Calculated properties

compound & symmetry & system & method & remark & result & expt. \\
\hline
Pd & Fm-3m & -0.8% biaxial strain in the (110) plane & AM05 & - & density of states within about 0.2 eV of the Fermi level 2.190 states/eV per atom; mean Fermi velocity 3.018 10⁵ m/s; Drude plasma energy (mean over directions) 7.551 eV; resistivity times mean free path, ρλ (mean over directions) 3.997 10⁻¹⁶ Ω m²; energy relative to the unstrained cell 1.483 meV/atom; mean in-plane stress, positive in tension -2.088 GPa & unstrained Pd (Fm-3m): plasma energy 5.5 eV \\
Al4 As1 In1 Sb4 & #160 & +1.5% uniaxial strain along [11-20] & PBEsol & without LO-TO splitting & highest zone-center phonon 347 cm⁻¹ & - \\
Ag1 F6 Re1 & #148 & - & LDA & - & computed band gap 0.00 eV & - \\
Co2 Mn1 Ta2 V1 & #12 & - & WC & - & magnetic moment 0.23 μB per atom & - \\
Be1 Hg1 S4 Zn2 & #160 & - & PBEsol & - & lowest optical phonon at the zone centre (negative if imaginary) 28.90 cm⁻¹ & - \\
Br4 I2 K2 Te1 & #87 & - & PET-MAD-S 1.6 (machine-learned potential) & - & volume 37.1 Å³ per atom & - \\
In4 P3 Sb1 & #221 & - & PET-OMAD-S (machine-learned potential) & - & bulk modulus 72 GPa & - \\
O5 Sr2 Y2 & #12 & - & MACE-MPA-0 (machine-learned potential) & - & formation energy -3.29 eV per atom & - \\
wurtzite AlN & P63mc & +2% uniaxial strain along [0001] & r2SCAN & - & volume 10.5 Å³ per atom & unstrained AlN (P63mc): volume 10.43 Å³/atom (diffraction) \\
C2 V1 W2 & #71 & - & PBEsol & - & bulk modulus 306 GPa & - \\
Ga1 Ge1 Si2 & #8 & - & PBEsol & - & density of states within about 0.2 eV of the Fermi level 0.226 states/eV per atom; shear modulus (Hill average) 34.59 GPa; Young's modulus (Hill average) 85.14 GPa; Drude plasma energy (mean over directions) 5.265 eV; resistivity times mean free path, ρλ (mean over directions) 18.07 10⁻¹⁶ Ω m²; Poisson's ratio (Hill average) 0.231 & - \\
Al1 Co1 Zn1 Zr1 & #216 & - & PBEsol & - & volume 14.5 Å³ per atom & - \\
MgTe & F-43m & +2% uniaxial strain along [001], other dimensions held & r2SCAN & - & energy relative to the unstrained cell 2.026 meV/atom; uniaxial stress, positive in tension 0.955 GPa & - \\
Cs1 Li1 O4 Se1 & #216 & - & HSE06 & - & lattice constant a 8.170 Å; density 3.444 g/cm³; mean distance to the nearest neighbour 1.927 Å & - \\
In1 Sb2 Zn2 & #164 & - & PBEsol & without LO-TO splitting & highest zone-center phonon 151 cm⁻¹ & - \\
Si1 Zn3 & #194 & - & r2SCAN+SOC & - & volume 15.0 Å³ per atom & - \\
CdS (cadmium sulfide) & #154 & on the lattice of HgS & B3LYP & - & computed smallest direct gap 1.748 eV & unstrained CdS (P63mc): band gap 2.42 eV \\
Ag5 Sr1 & #216 & at 0.5 GPa & LDA & without LO-TO splitting & highest zone-center phonon 265 cm⁻¹ & - \\
In1 Pt1 Rh1 Zn1 & #47 & - & PBEsol+DMFT & - & computed band gap 0.00 eV & - \\
Al1 As3 In4 N2 & #160 & - & MS1 & - & formation energy -0.05 eV per atom & - \\
Ag1 Cu1 F6 & #148 & +2.4% biaxial strain in the (11-20) plane & r2SCAN & - & magnetic moment 0.00 μB per atom & - \\
Au4 Pd1 Y1 & #160 & - & RPA@r2SCAN & - & formation energy -0.52 eV per atom & - \\
Cl4 In1 Na1 Rb2 & #10 & - & PET-MAD-S 1.6 (machine-learned potential) & - & highest zone-centre vibration of the computed cell 167.8 cm⁻¹ & - \\
Ag1 Pd1 Sc2 & #225 & - & TPSS & - & volume 18.8 Å³ per atom & - \\
HgMn3STe3 & C2 & - & PBEsol+U & doubtful & hole mass (harmonic mean over directions) 0.670 m_e & - \\
Al4 As1 N1 P2 & #6 & on the lattice of Ga4NP2As & r2SCAN & without LO-TO splitting & highest zone-center phonon 610 cm⁻¹ & - \\
Ca2 Hf3 O8 & #12 & - & LDA & - & volume 13.5 Å³ per atom & - \\
Mn4 S2 Te3 Zn1 & #160 & on the lattice of ZnCd4S2Te3 & HSE12 & - & computed band gap 1.27 eV & - \\
As1 In3 P2 & #186 & - & vdW-DF2 & - & formation energy -0.20 eV per atom & - \\
Ge2C3 & R3m & - & r2SCAN & - & formation energy 0.67 eV per atom & - \\
Ag1 B1 S2 & #15 & - & rVV10 & - & volume 19.8 Å³ per atom & - \\
At1 Ca2 O6 Rb1 & #148 & - & PBEsol & - & volume 16.6 Å³ per atom & - \\